{"compound": "CaAg₄P₂", "space_group": "Cmmm", "method": "r2SCAN meta-GGA", "V/N [Å3/atom]": 18.4}
{"compound": "Sc₃Ir₄Zn", "space_group": "R-3m", "method": "r2SCAN meta-GGA", "E_form [eV atom⁻¹]": -0.92}
{"compound": "Co2AlSn", "space_group": "I4/mmm", "method": "r2SCAN meta-GGA", "remark": "doubtful: it includes the strain energy of another functional's geometry", "relative energy taking the P4/mmm atomic ordering with 67% unlike-species pairs as zero [meV per atom]": -13.45}
{"compound": "Nb9Cu", "space_group": "Cmmm", "method": "GAM", "V/N [Å3/atom]": 17.8}
{"compound": "LiNbO3-type ZnSnO₃", "method": "HSE06 hybrid DFT", "V/N [Å3/atom]": 11.3}
{"compound": "ordered RuSi₀.₅Ge₀.₅", "space_group": "P2₁", "method": "r2SCAN meta-GGA", "calculated Eg (direct) [eV]": 0.328, "experimental value": "RuSi0.5Ge0.5 (alloy, P213): band gap 0.2 eV (electrical transport)"}
{"compound": "Sr2ZnO2I2", "space_group": "C2/m", "method": "DFT (PBEsol)", "Debye temperature ΘD from the average sound velocity [K]": 209.4}
{"compound": "BaCaSnBiO6", "space_group": "F-43m", "system": "at 3 GPa", "method": "TPSS", "V/N [Å3/atom]": 14.9}
{"compound": "CsKOsO₄", "space_group": "I-4", "method": "DFT (PBEsol)", "E_form [eV atom⁻¹]": -1.37}
{"compound": "GeSb₄Se₇", "space_group": "P-3m1", "method": "BEEF-vdW", "G_VRH [GPa]": 12.31, "Hill Young's modulus EH [GPa]": 30.01, "elastic stiffness coefficient c11 [GPa]": 72.73, "elastic stiffness coefficient c12 [GPa]": 18.67, "elastic stiffness coefficient c13 [GPa]": 6.43}
{"compound": "Ga₄Al₃P₆As", "space_group": "R3m", "method": "r2SCAN meta-GGA", "unit-cell edge length a [Å]": 3.881, "length of lattice vector c [Å]": 66.55, "ρ_calc [g/cc]": 3.561, "⟨dNN⟩ [Å]": 2.368, "shortest As nearest-neighbour distance [Å]": 2.406, "longest center-to-vertex distance in the As coordination polyhedron [Å]": 2.449}
{"compound": "Ba2CdSe3", "space_group": "Pnma", "method": "MACE-MPA-0 (machine-learned potential)", "V/N [Å3/atom]": 32.4, "experimental value": "volume 30.79 Å³/atom (diffraction)"}